Calculated properties

tetragonal AlB<sub>2</sub>N<sub>2</sub>P (I-4m2, No. 119) | DFT (PBEsol) | bulk elastic modulus: 216 GPa
monoclinic In<sub>2</sub>GaSe<sub>3</sub> (C2/m, No. 12), neutral Ga vacancy, 36-atom cell, μ<sub>i</sub> = μ<sub>i</sub>(pure element) | PET-OMat-S+D3(BJ) (machine-learned potential) | E<sub>f</sub>: 2.79 eV
Mg2LaY2 (Cmcm), (001) surface, 5.5 Å film | PET-OMat-S (machine-learned potential) | surface energy σ: 0.77 J/m^2
double perovskite Ba<sub>2</sub>MoNiO<sub>6</sub>, neutral Mo on the Ni site, supercell size: 40 atoms | optPBE-vdW (remark: not the ground state) | total spin magnetic moment of the cell: 7.999 μB | maximum local spin moment: 1.498 μB
hexagonal BaAuCu (P-6m2, No. 187), Cd atom occupying an Au lattice site, 1-in-8 replacement | DFT (r2SCAN) | lattice parameter a: 4.546 Å | c-axis lattice parameter: 4.506 Å | mean dopant–neighbour distance over the 3 closest atoms: 2.659 Å | relative change in volume per atom: 1.329 %
tetragonal Mg<sub>14</sub>YSc (P4/mmm, No. 123), neutral O interstitial, 64-atom cell, μ<sub>i</sub> = μ<sub>i</sub>(pure element) | DFT (r2SCAN) | E<sub>f</sub>: -4.70 eV
Ni3Ti-type TiPd<sub>3</sub>, Au atom occupying a Ti lattice site (site 2 of 2), 1-in-12 replacement | vdW-DF-cx (remark: doubtful: it includes the strain energy of another functional's geometry) | energy of substitution: 1.72 eV
Ni2SiO4 (Fd-3m), W substituting for Ni, 12.5% W | hybrid DFT (HSE06) | calculated occupied-unoccupied gap: 1.138 eV | total spin magnetic moment of the cell: 16 μB
hexagonal TaWGe (P-62m, No. 189), (10-10) face, 18.3 Å thick layer | DFT (r2SCAN) | WF: 4.60 eV
Ga4N3P (R3m), (11-20) surface, 8.3 Å film | DFT (PBEsol) | calculated band gap: 0.45 eV
tetragonal Sc<sub>2</sub>ZnAl<sub>2</sub> (P4/mbm, No. 127), Sn atom occupying an Al lattice site, 1-in-16 replacement | DFT (r2SCAN) | near-Fermi-level density of states (DOS, window half-width ≈ 0.4 eV): 0.466 states/eV per atom
Ti4In2C (I41/amd), (001) surface, 12.7 Å film | BLYP | WF: 3.67 eV
rhombohedral NaBe<sub>4</sub>As<sub>3</sub> (R-3m, No. 166) | DFT (r2SCAN) | lattice parameter a: 3.779 Å | c-axis lattice parameter: 31.09 Å
trigonal Zr<sub>6</sub>CoAs<sub>2</sub> (P31m, No. 157), neutral native Zr interstitial, supercell size: 27 atoms | DFT (PBEsol) | near-Fermi-level density of states (DOS, window half-width ≈ 0.4 eV): 0.862 states/eV per atom
PbBrI (R-3m), neutral Br interstitial, 24-atom cell | DD-RSH-CAM | calculated widest gap in the density of states around E<sub>F</sub>: 3.045 eV | total spin magnetic moment of the cell: 1 μB | maximum local spin moment: 0.170 μB
orthorhombic TaVO<sub>5</sub> (Pnma, No. 62), Ge atom occupying a Ta lattice site, 1-in-4 replacement | GAM (remark: doubtful: it includes the strain energy of another functional's geometry) | energy of substitution: 5.99 eV
orthorhombic Cd<sub>2</sub>Zn<sub>3</sub>S<sub>2</sub>Se<sub>3</sub> (Imm2, No. 44), Sb atom occupying a Zn lattice site (next to 2 S and 2 Se), 1-in-9 replacement | M06-2X | calculated occupied-unoccupied gap: 2.411 eV | total spin magnetic moment of the cell: 1 μB | maximum local spin moment: 0.559 μB
orthorhombic ZrCuGa (Pnma, No. 62), (100) face, 12.9 Å thick layer | DFT (r2SCAN) | mean nearest-neighbor separation: 2.545 Å | distance between the top and bottom atomic planes of the slab: 12.28 Å | minimum nearest-neighbour distance: 2.405 Å
tetragonal YIr<sub>2</sub>P<sub>2</sub> (P4/nmm, No. 129) | HISS | near-Fermi-level density of states (DOS, window half-width ≈ 0.2 eV): 0.239 states/eV per atom
cubic NbV<sub>2</sub>Al (Fm-3m, No. 225), Mo atom occupying a Nb lattice site, 1-in-8 replacement | hybrid DFT (HSE06) | calculated widest gap in the density of states around E<sub>F</sub>: 1.086 eV | calculated occupied-unoccupied gap: 0.000 eV
rhombohedral Ca<sub>3</sub>ZnMnO<sub>6</sub> (R-3c, No. 167) | TASK (remark: not the ground state) | maximum local spin moment: 3.020 μB; vs measured: ordered moment = 2.36 μB (for Mn, at 5 K, by neutron diffraction, on a powder)
monoclinic Ge<sub>3</sub>As<sub>2</sub>P (C2/m, No. 12), nanosheet, number of layers: 2 | vdW-DF2 | conduction band minimum below the vacuum level: 4.27 eV
CaAgBi (P63mc), (10-10) surface, 4.2 Å film | BEEF-vdW (remark: doubtful: it includes the strain energy of another functional's geometry) | surface energy σ: 0.61 J/m^2
triclinic CdHg<sub>2</sub>SeO<sub>6</sub> (P-1, No. 2), N atom occupying an O lattice site (site 1 of 6), 1-in-24 replacement | hybrid DFT (HSE06) | calculated widest gap in the density of states around E<sub>F</sub>: 2.350 eV | calculated occupied-unoccupied gap: 2.350 eV | total spin magnetic moment of the cell: 1 μB | maximum local spin moment: 0.636 μB